DFT results

GGA-PBE gives the (11-20) surface of InScZnO4 [R3m] (3.4 Å film) an ionization energy of 5.84 eV.
GGA-PBEsol predicts that a neutral C vacancy in Cr2GaC MAX phase [P63/mmc] (32-atom cell, from the pure elements) has a defect formation energy of 0.90 eV.
GGA-PBEsol gives rhombohedral Zn5SeTe4(11-20) surface [R3m] (slab thickness = 6.4 Å) a surface energy of 0.35 J/m2.
PET-OMAD-S (machine-learned potential) gives Bi substituting for Si (next to 2 Ge and 2 Si) in tetragonal Si3Ge [P-4m2] (site fraction 1/24) (remark: doubtful: the cell isn't fully relaxed) a substitution energy of 1.35 eV.
GGA-PBE predicts that θ-TaN has a volume of 10.9 Å³/atom. Experiment gives it a volume of 10.78 Å³/atom (diffraction).
GGA-PBEsol predicts that the (100) surface of LiInO2 [I41/amd] (10.8 Å film) has a calculated smallest direct gap of 2.112 eV.
WC gives half-Heusler TaFeSb(110) surface (slab thickness = 10.4 Å) a calculated band gap of 0.00 eV. As measured, bulk TaFeSb (F-43m) has a band gap of 0.53 eV (room-temperature FTIR reflectance).
r²SCAN predicts that monoclinic InGa4P3As2(010) surface [Cm] (slab thickness = 7.9 Å) (remark: doubtful: it includes the strain energy of another functional's geometry) has a surface energy of 0.74 J/m2.
r²SCAN predicts that ScSnSbTe4 [F222] has a calculated band gap of 0.00 eV.
MACE-MPA-0 (machine-learned potential) gives Ga substituting for Zn (next to 6 Ge, 4 Ti and 2 Zn) in monoclinic Zn3Ti2Ge3 [C2/m] (site fraction 1/9) a substitution energy of -0.28 eV.
GGA-PBE gives a neutral Al monovacancy (site 2 of 3) in monoclinic InAl3N4 [Cm] (32-atom simulation cell) (remark: doubtful: the moment doesn't fit the electron count, so bands are partly filled on this k-mesh) a calculated widest gap near the Fermi level of 1.070 eV and a calculated gap between filled and empty levels of 0.000 eV.
GGA-PBEsol gives a neutral N monovacancy (next to 3 Ti and 3 Zr) in rhombohedral Zr2Ti2CN3 [R3m] (32-atom simulation cell) a density of states within about 0.4 eV of the Fermi level of 0.336 states/eV per atom.
GGA-PBEsol predicts that a neutral Al monovacancy in trigonal AlBN2 [P3m1] (biaxially strained by -1% in the (0001) plane, cell of 36 atoms) has a mean outward shift of the defect site's first shell of neighbours of -0.004 Å and a largest shift of a host atom of 0.170 Å.
GGA-PBE predicts that Hg substituting for Ga (next to 4 Ga and 8 Ta) in tetragonal Ta2Ga3 [P4/m] (site fraction 1/18) has a substitution energy of 0.73 eV.
PET-OMat-S (machine-learned potential) gives monoclinic HfZrTa2Te8 [P2/m] (remark: doubtful: it includes the strain energy of another functional's geometry) an energy of formation of -0.55 eV/atom.
r²SCAN gives hexagonal NiSb(10-10) surface (slab thickness = 6.9 Å) a work function of 4.79 eV.